We ran PET-OMat-S (machine-learned potential) on orthorhombic Hf2ZrTi2N5 (space group Imm2, no. 44) and found that its min. optical phonon freq. at Γ (imag. as negative) is 115.0 cm-1.
When neutral interstitial Re in hexagonal rhenium (Re) (space group P63/mmc, no. 194) (36-atom supercell) is calculated with DFT-PBE, the largest displacement of a host atom is 1.092 Å.
We ran PBE+D3(BJ) on a neutral Se monovacancy in wurtzite cadmium selenide (space group P63mc, no. 186) (36-atom supercell) and found that its calculated largest Eg near the Fermi energy is 1.376 eV and its calculated occupied-unoccupied gap is 1.376 eV. When undoped CdSe (P63mc) is measured, the band gap is 1.8 eV (295 K).
When tetragonal In7As6Sb (space group I-4m2, no. 119) is calculated with DFT-PBEsol, the modulus of rigidity (Hill average) is 24.80 GPa, the Young's modulus (Voigt–Reuss–Hill average) is 64.42 GPa, the elastic tensor component C11 is 91.68 GPa, the elastic tensor component C12 is 26.82 GPa and the elastic tensor component C13 is 42.42 GPa.
When a neutral Se vacancy in MgPbSeTe (space group R3m) (28-atom cell) is calculated with DFT (r2SCAN), the largest displacement of a host atom is 0.403 Å.
When the (0001) surface plane of Na3As-type rubidium antimonide (film 11.1 angstroms in thickness) is calculated with PW91 (remark: doubtful: it includes the strain energy of another functional's geometry), the surface energy per unit area is 0.22 J m⁻².
We ran PW91 on the (101) surface plane of C16 Zr2Ni (film 4.1 angstroms in thickness) (remark: doubtful: it includes the strain energy of another functional's geometry) and found that its surface energy per unit area is 1.89 J m⁻².
We ran DFT-PBEsol on a (11-20) film of TaN (about 7 Å thick, with V for the outermost Ta) and found that its mean density of states in a window of roughly ±0.2 eV centred on EF is 0.375 states/eV per atom and its spin polarization around the Fermi energy is 16.44 %.
We ran DFT-PBEsol on orthorhombic Ni3Sb and found that its length of lattice vector a is 4.223 Å, its unit cell dimension b is 5.254 Å, its unit-cell parameter c is 4.476 Å, its density ρ is 9.961 g cm⁻³, its mean nearest-neighbour (NN) spacing is 2.550 Å and its smallest interatomic separation is 2.543 Å. As measured, Ni3Sb (Pmmn) has a = 4.301, b = 5.35, c = 4.526 Å (diffraction, on the paper's own axes).
We ran optB86b-vdW on the (11-20) surface plane of trigonal MgZnO2 (space group P3m1, no. 156) (film 6.5 angstroms in thickness) (remark: doubtful: it includes the strain energy of another functional's geometry) and found that its surface energy per unit area is 1.40 J m⁻².
We ran DFT-PBE on a (010) film of NbMo (slab thickness ca. 9 Å, Miller indices {110} in the underlying cubic lattice, Ta substitution at the outermost Mo positions) and found that its mean nearest-neighbour (NN) spacing is 2.779 Å, its thickness between the outermost atoms is 6.995 Å and its substituent–host nearest-neighbor distance in the film is 2.779 Å.
When CuAu-ordered InGaSb2 is calculated with DFT-PBE, the energy of mixing ΔE_mix (reference states: InSb and GaSb, both in space group F-43m) is 15.19 meV per atom.
We ran DFT-PBE on monoclinic barium diselenide (BaSe2) (space group C2/c, no. 15) and found that its calculated minimum vertical band gap is 0.852 eV.
We ran DFT (r2SCAN) on tetragonal LaBi2GaBr3 (space group P4/mmm, no. 123) (remark: doubtful: the cell and its end members may not have kept one structure) and found that its energy of mixing ΔE_mix (reference states: La3GaBr3 and Bi3GaBr3, both in space group Pm-3m) is -23.94 meV per atom.
When the (100) surface plane of monoclinic CoCu4 (space group C2/m, no. 12) (film 11.0 angstroms in thickness) is calculated with WC, the mean density of states in a window of roughly ±0.2 eV centred on EF is 0.823 states/eV per atom, the spin polarization around the Fermi energy is -58.59 % and the maximum site-projected spin moment is 1.589 μ_B.
We ran SCAN on a sheet of monoclinic ZrMo2S6 (space group Cm, no. 8) (2-layer-thick film) and found that its WF is 6.18 eV.
We ran DFT-PBEsol on the (010) surface of Hf2V2CN3 (space group C2/m) (6.1 Å film) and found that its WF is 3.67 eV.
When monoclinic Y2TaNbO8 (space group C2, no. 5) is calculated with SevenNet-l3i5 (machine-learned potential), the polycrystalline shear wave velocity is 3.074 km s⁻¹ and the Debye temperature from elastic wave velocities is 438.6 K.
We ran DFT-PBEsol on NiCuAl3 (space group P-3m1) and found that its E_form is -0.42 eV per atom.
When a sheet of monoclinic Sn4SSe7 (space group Pm, no. 6) (layer number N = 1) is calculated with PBE+D3 (remark: doubtful: it includes the strain energy of another functional's geometry), the E_form is -0.24 eV per atom.
When the (10-10) surface plane of wurtzite aluminum nitride (space group P63mc, no. 186) (film 8.1 angstroms in thickness) is calculated with DFT-PBEsol, the electron affinity χ is 3.13 eV. As measured, AlN (P63mc) has an electron affinity of 1.9 eV.
We ran PBEsol+D3(BJ) on SrCaMg4 (space group P63mc) (remark: doubtful: it includes the strain energy of another functional's geometry) and found that its energy of mixing ΔE_mix (reference states: SrMg2 and CaMg2, both in space group P63/mmc) is 1.998 meV per atom.
We ran PBE0@PBE on the (11-20) surface plane of rhombohedral GaAlAsSb (space group R3m, no. 160) (film 8.3 angstroms in thickness) and found that its IP is 5.53 eV.
We ran DFT-PBE on a neutral O interstitial in monoclinic YScAlN3 (space group C2/m, no. 12) (36-atom supercell, elemental reference states) and found that its formation energy E_f is -0.05 eV.
When orthorhombic TiMo2 (space group Fmmm, no. 69) is calculated with DFT-PBE, the atomic volume is 15.9 Å^3/atom.
When the (010) surface plane of monoclinic NaHfGa8 (space group C2/m, no. 12) (film 9.0 angstroms in thickness) is calculated with DFT-PBEsol, the mean density of states in a window of roughly ±0.2 eV centred on EF is 0.382 states/eV per atom.
We ran DFT-PBE on 4H-silver (space group P63/mmc, no. 194) (remark: doubtful) and found that its mean density of states in a window of roughly ±0.4 eV centred on EF is 0.276 states/eV per atom.
When a sheet of trigonal ScGe2SbSe5 (space group P3m1, no. 156) (2-layer-thick film) is calculated with DFT-PBE (remark: doubtful), the WF is 6.21 eV.
When the (010) surface plane of orthorhombic TiMoCo2Si2 (space group Pmc21, no. 26) (film 6.9 angstroms in thickness) is calculated with PET-OMat-S (machine-learned potential), the surface energy per unit area is 2.64 J m⁻².
When a neutral Ti monovacancy in trigonal TiMoN2 (space group P-3m1, no. 164) (36-atom supercell, elemental reference states) is calculated with DFT-PBEsol, the formation energy E_f is 4.35 eV.
When monoclinic Li2Ge2TaNbO10 (space group P21/m, no. 11) is calculated with SevenNet-l3i5 (machine-learned potential), the atomic volume is 12.7 Å^3/atom.
When Hg substituting for Al in V2AlC MAX phase (space group P63/mmc) (1 in 8) is calculated with PET-OMAD-S (machine-learned potential), the substitutional energy is 0.94 eV.